Computed values

compound & symmetry & theory & V/N [Å³/atom] & experiment \\
\hline
Sc3ZnC & R-3c & r2SCAN & 17.9 & - \\
CdAtBr & P21/m & r2SCAN+rVV10 & 34.5 & - \\
tetragonal Rb$_{2}$TeBr$_{6}$ & - & r2SCAN+rVV10 & 34.1 & - \\
BaTiS3 & Cc & r2SCAN & 23.7 & BaTiS3 (P63/mmc): volume = 22.92 Å³/atom (diffraction) \\